r2SCAN+D3(BJ) run on monoclinic SnSSe (space group P2/m, #10), free-standing 2D crystal, 2 layers finished: computed band gap = 1.08 eV [expt.: SnSSe (alloy, P-3m1): band gap 1.59 eV (nanostructure, diffuse reflectance)]
GGA-PBEsol run on tetragonal CoSi2 (space group P4/mmm, #123), (110)-oriented surface, 5.7 Å film finished: net moment = 0.00 μB per atom
LDA run on trigonal Li2ZrF6, (10-10)-oriented surface, 8.6 Å film finished: computed smallest direct gap = 6.748 eV
MACE-MPA-0 (machine-learned potential) run on bcc Ba, La_Ba, 1 in 32 finished: substitution energy = 0.66 eV